DFT results

We ran PBEsol on Mg6Bi3Sb (Cm) and found that its highest zone-centre vibration of the computed cell is 273.3 cm⁻¹ and its energy of mixing from Mg3Sb2 and Mg3Bi2 in the P-3m1 structure is 1.595 meV/atom.
When Rb2PdC2 (P-3m1) is calculated with PBEsol, the bulk modulus is 35 GPa.
When A15 V$_{3}$Sn (No. 223) is calculated with PET-MAD-S 1.6 (machine-learned potential), the volume is 15.0 Å³ per atom. When it is measured, the volume is 15.23 Å³/atom (diffraction).
We ran r2SCAN on CaZn$_{2}$Sb$_{2}$ (No. 164) and found that its lattice constant a is 4.441 Å, its lattice constant c is 7.462 Å, its density is 5.398 g/cm³, its mean distance to the nearest neighbour is 2.794 Å, its shortest distance from Ca to its first shell of neighbours is 3.210 Å and its longest distance from Ca to its first shell of neighbours is 3.210 Å. Measurements on it find a = 4.441 Å.
We ran revPBE on wurtzite InN (P63mc) and found that its volume is 16.7 Å³ per atom. In experiments on it, the volume is 15.39 Å³/atom (diffraction).
When B1 lead telluride is calculated with PBE, the volume is 35.2 Å³ per atom. Experiment gives PbTe (Fm-3m) a volume of 33.90 Å³/atom (diffraction).
We ran HSE06@PBE on perovskite potassium tantalate (at 5 GPa) and found that its theoretical smallest direct gap is 4.583 eV. Experimentally, KTaO3 (Pm-3m) at ambient pressure has a smallest direct gap of 4.15 eV (295 K, spectroscopic ellipsometry).
We ran PBE on SrAs$_{2}$O$_{6}$ (No. 162) and found that its volume is 13.1 Å³ per atom.